At the r2SCAN+rVV10 level, La2MgCoTe in P4/mmm shows a plasma energy of 3.56 eV, a Fermi velocity vF (rms) of 5.32 ×10⁵ m/s, a λ × ρ0 of 22.4 ×10⁻¹⁶ Ω m², a min. plasma freq. of 3.49 eV, a maximum plasma frequency of 3.59 eV and a best-axis ρλ of 20.2 ×10⁻¹⁶ Ω m².

At the DFT-r2SCAN level, scandium cobalt arsenide (Sc4CoAs) in Pnma, no. 62 shows a plasma energy of 1.61 eV, a Fermi velocity vF (rms) of 2.08 ×10⁵ m/s, a λ × ρ0 of 44.1 ×10⁻¹⁶ Ω m², a min. plasma freq. of 0.59 eV, a maximum plasma frequency of 2.53 eV and a best-axis ρλ of 18.9 ×10⁻¹⁶ Ω m².

At the DFT-r2SCAN level, La4Sc in I4/mmm shows a plasma energy of 3.36 eV, a Fermi velocity vF (rms) of 3.65 ×10⁵ m/s, a λ × ρ0 of 16.9 ×10⁻¹⁶ Ω m², a min. plasma freq. of 2.35 eV, a maximum plasma frequency of 3.77 eV and a best-axis ρλ of 13.7 ×10⁻¹⁶ Ω m².

According to DFT-r2SCAN, Ag2BaGeAs in I4mm, no. 107 has a plasma energy of 4.02 eV, a Fermi velocity vF (rms) of 7.70 ×10⁵ m/s, a λ × ρ0 of 23.7 ×10⁻¹⁶ Ω m², a min. plasma freq. of 3.79 eV, a maximum plasma frequency of 4.13 eV and a best-axis ρλ of 23.1 ×10⁻¹⁶ Ω m².

At the DFT-r2SCAN level, Sc3Ta2NbC6 in C2/m shows a plasma energy of 3.57 eV, a Fermi velocity vF (rms) of 6.77 ×10⁵ m/s, a λ × ρ0 of 26.8 ×10⁻¹⁶ Ω m², a min. plasma freq. of 3.40 eV, a maximum plasma frequency of 3.68 eV and a best-axis ρλ of 25.5 ×10⁻¹⁶ Ω m².

At the r2SCAN+rVV10 level, triclinic IrTe2 shows a plasma energy of 3.30 eV, a Fermi velocity vF (rms) of 5.87 ×10⁵ m/s, a λ × ρ0 of 28.1 ×10⁻¹⁶ Ω m², a min. plasma freq. of 1.80 eV, a maximum plasma frequency of 4.42 eV and a best-axis ρλ of 16.2 ×10⁻¹⁶ Ω m². When IrTe2 (P-3m1) is measured, the plasma energy is 4.84 eV (roughly, in the basal plane, at 300 K, by optical reflectance, on a single crystal).

According to DFT-r2SCAN, the Sr-Cu-In compound SrCu2In in R-3m, no. 166 has a plasma energy of 5.58 eV, a Fermi velocity vF (rms) of 7.35 ×10⁵ m/s, a λ × ρ0 of 13.1 ×10⁻¹⁶ Ω m², a min. plasma freq. of 2.65 eV, a maximum plasma frequency of 6.57 eV and a best-axis ρλ of 9.94 ×10⁻¹⁶ Ω m².

According to DFT-r2SCAN, magnesium iron germanide (Mg2FeGe2) in C2/m, no. 12 has a plasma energy of 1.97 eV, a Fermi velocity vF (rms) of 2.96 ×10⁵ m/s, a λ × ρ0 of 40.4 ×10⁻¹⁶ Ω m², a min. plasma freq. of 1.88 eV, a maximum plasma frequency of 2.07 eV and a best-axis ρλ of 37.7 ×10⁻¹⁶ Ω m².

At the DFT-r2SCAN level, the Y-Rh-In-Sn compound Y3Rh3In2Sn in Amm2, no. 38 shows a plasma energy of 3.17 eV, a Fermi velocity vF (rms) of 3.69 ×10⁵ m/s, a λ × ρ0 of 19.7 ×10⁻¹⁶ Ω m², a min. plasma freq. of 2.33 eV, a maximum plasma frequency of 4.23 eV and a best-axis ρλ of 12.4 ×10⁻¹⁶ Ω m².

According to DFT-r2SCAN, nickel antimonide (Ni5Sb) in Cmme, no. 67 has a plasma energy of 2.48 eV, a Fermi velocity vF (rms) of 1.54 ×10⁵ m/s, a λ × ρ0 of 14.3 ×10⁻¹⁶ Ω m², a min. plasma freq. of 1.74 eV, a maximum plasma frequency of 2.93 eV and a best-axis ρλ of 10.8 ×10⁻¹⁶ Ω m².

According to DFT-r2SCAN, strontium palladium rhodium oxide (SrPd3Rh4O12) in Im-3, no. 204 has a plasma energy of 1.55 eV, a Fermi velocity vF (rms) of 1.33 ×10⁵ m/s, a λ × ρ0 of 30.2 ×10⁻¹⁶ Ω m² and a transport spin polarization of -61 %.

At the r2SCAN+rVV10 level, La6InBi2Te3 in C2/m shows a plasma energy of 2.28 eV, a Fermi velocity vF (rms) of 4.25 ×10⁵ m/s, a λ × ρ0 of 43.0 ×10⁻¹⁶ Ω m², a min. plasma freq. of 2.15 eV, a maximum plasma frequency of 2.38 eV and a best-axis ρλ of 39.8 ×10⁻¹⁶ Ω m².

At the r2SCAN+rVV10 level, palladium indium telluride (PdInTe4) in C2/m, no. 12 shows a plasma energy of 4.47 eV, a Fermi velocity vF (rms) of 6.84 ×10⁵ m/s, a λ × ρ0 of 17.6 ×10⁻¹⁶ Ω m², a min. plasma freq. of 4.21 eV, a maximum plasma frequency of 4.89 eV and a best-axis ρλ of 15.4 ×10⁻¹⁶ Ω m².

At the DFT-r2SCAN level, the Ni-Al-Sn compound NiAlSn in F-43m, no. 216 shows a plasma energy of 7.22 eV, a Fermi velocity vF (rms) of 10.2 ×10⁵ m/s and a λ × ρ0 of 9.86 ×10⁻¹⁶ Ω m².

According to DFT-r2SCAN, the Fe-Co compound Fe5Co in Cmmm, no. 65 has a plasma energy of 6.31 eV, a Fermi velocity vF (rms) of 5.64 ×10⁵ m/s, a λ × ρ0 of 9.34 ×10⁻¹⁶ Ω m², a min. plasma freq. of 6.14 eV, a maximum plasma frequency of 6.62 eV and a best-axis ρλ of 7.95 ×10⁻¹⁶ Ω m².

At the DFT-r2SCAN level, the Sr-Mg-Ag compound SrMg11Ag in C2/m, no. 12 shows a plasma energy of 4.83 eV, a Fermi velocity vF (rms) of 6.73 ×10⁵ m/s, a λ × ρ0 of 15.4 ×10⁻¹⁶ Ω m², a min. plasma freq. of 4.59 eV, a maximum plasma frequency of 5.27 eV and a best-axis ρλ of 13.9 ×10⁻¹⁶ Ω m².